Calculated properties

## hcp La (P63/mmc)
DFT-PBE results
mean atomic volume: 38 Å^3/atom
lab value: La (Fm-3m): volume = 37.13 Å³/atom (diffraction)

## orthorhombic FH₃HgMg (Amm2), under 4 GPa pressure
DFT-PBEsol results
longest H bond length in the first coordination shell: 2.046 Å
ΔV/V_0: -7.870 %

## MnCoPd3Pt3 (Pmm2), on the lattice of MnCoPd3Fe3
DFT-PBEsol results
D(E) averaged from about 0.2 eV below to about 0.2 eV above E_F: 1.199 states/eV per atom
spin polarization near the Fermi level: -35.98 %
highest spin moment of any atom: 3.632 Bohr magnetons

## tetragonal Hf₂O₈SiZr (I4̄m2)
DFT (r2SCAN) results
mean atomic volume: 12 Å^3/atom

## MgAl2ZrO6 (P4/mmm)
SevenNet-0 (machine-learned potential) results
remark: without LO-TO splitting
ω_max(Γ): 872 1/cm

## tetragonal Co₂Si₂Y (I4/mmm), using the LaCo₂Si₂ cell parameters
DFT-PBEsol results
D(E) averaged from about 0.2 eV below to about 0.2 eV above E_F: 0.631 states/eV per atom
free-carrier plasma energy averaged over all directions: 3.818 eV
ab-plane unscreened plasma frequency: 3.295 eV
intraband plasma energy for polarisation parallel to the c axis: 4.692 eV
mean ρ_0 × λ over crystal directions: 14.25 10⁻¹⁶ Ω m²
product of resistivity and electron mean free path in the ab plane: 16.96 10⁻¹⁶ Ω m²

## cubic In₃Na (Pm3̄m)
MACE-MPA-0 (machine-learned potential) results
longitudinal acoustic velocity (polycrystalline average): 2.571 km/s
polycrystalline shear wave velocity: 1.257 km/s
Debye temperature from elastic wave velocities: 141.5 K

## TaNbCN (Cm), +1.2% uniaxial strain along [100]
DFT-PBE results
D(E) averaged from about 0.2 eV below to about 0.2 eV above E_F: 0.532 states/eV per atom
avg. Fermi velocity v_F: 3.311 10⁵ m/s
ΔE vs. the undeformed cell: 2.060 meV atom⁻¹
stress along the uniaxial loading direction (positive for tension): 4.965 GPa

## Ta2O5 (Cmmm), +3% uniaxial strain along [100]
GW (G₀W₀@PBE) results
computed E_g: 3.2 eV
lab value: unstrained Ta2O5 (phase not stated): band gap = 4.0 eV (approximate)

## monoclinic As₂Ga₃N (Cc)
DFT-PBE results
mean atomic volume: 19 Å^3/atom

## NbMoO5 (Amm2), at 8 GPa
HSEsol results
highest spin moment of any atom: 0.362 Bohr magnetons

## LaYCr2O6 (P4/mmm)
DFT (LDA) results
remark: not the ground state
highest spin moment of any atom: 2.789 Bohr magnetons